Simulation summary

Formula, Space group, Theory, Result, expt.
PbMgGe₂O₆, #15, HSE06, theoretical min. direct gap 4.63 eV, -
NaCuHf(CN₂)₃, #173, r2SCANh, theoretical min. direct gap 2.74 eV; bandgap calculated with spin–orbit coupling (SOC) 2.65 eV; ρ 4.09 g/cm3, -
Ba2SrWO6, C2/m, HSE06, theoretical min. direct gap 4.45 eV, -
LaTiNbO6, C2, HSE06, theoretical min. direct gap 5.06 eV, -
NaAg(CO₃)₂, #139, HSE06, theoretical min. direct gap 2.14 eV, -
LiCo₃FeS₅, #1, r2SCANh, theoretical min. direct gap 1.78 eV; ρ 3.48 g/cm3, -
Rb₄Pb₉, #107, PBE, theoretical min. direct gap 0.96 eV, -
Li2SnTeO6, Pnn2, PBE, theoretical min. direct gap 2.10 eV, band gap = 4.0 eV
TlPt₂Se₃, #164, HSE06, theoretical min. direct gap 1.12 eV, -
NaMnCd₃P₃, #160, r2SCAN+rVV10, theoretical min. direct gap 0.14 eV, -
KCdCl₃, #62, HSE06, theoretical min. direct gap 5.23 eV, -
NiSi(BO₃)₂, #148, r2SCAN+U, theoretical min. direct gap 4.63 eV, -